[PBEsol] yttrium scandium telluride (YScTe) (space group P4/nmm): mean atomic volume = 24.1 Å³ per atom
[SevenNet-l3i5+D3(BJ) (machine-learned potential)] potassium gold iodide (K5AuI4) (space group I4/mmm): mean atomic volume = 41.9 Å³ per atom
[PBEsol] magnesium tantalum niobium oxide (Mg8Ta3NbO18) (space group P3): mean atomic volume = 10.8 Å³ per atom
[PBEsol] rubidium vanadium bromide (RbVBr3) (space group P63/mmc): mean atomic volume = 29.4 Å³ per atom [measured: volume = 29.85 Å³/atom (diffraction)]
[optPBE-vdW] BiTeS (space group C2/m): mean atomic volume = 32.1 Å³ per atom
[r²SCAN+D3(BJ)] shcherbinaite (V2O5): mean atomic volume = 12.4 Å³ per atom [measured: volume = 12.65 Å³/atom (diffraction)]
[r2SCAN] Ca3SO5 (space group Imm2): mean atomic volume = 14.4 Å³ per atom
[PBEsol] magnesium manganese selenide (Mg2MnSe3) (space group Imm2) (remark: not the ground state): mean atomic volume = 25.5 Å³ per atom
[MACE-MPA-0 (machine-learned potential)] lanthanum copper phosphide (LaCu2P2) (space group Fmmm): mean atomic volume = 17.1 Å³ per atom
[PBEsol] CuCoCl3I (space group P1) (remark: doubtful): mean atomic volume = 27.0 Å³ per atom
[PBEsol] Zr4SiC2P (space group P-6m2): mean atomic volume = 15.6 Å³ per atom
[PBEsol] ordered Sn0.2Ge0.4Si0.4 (space group P1) (remark: doubtful: it relaxed to a cell whose proportions differ from the given one's by over 8%): mean atomic volume = 23.7 Å³ per atom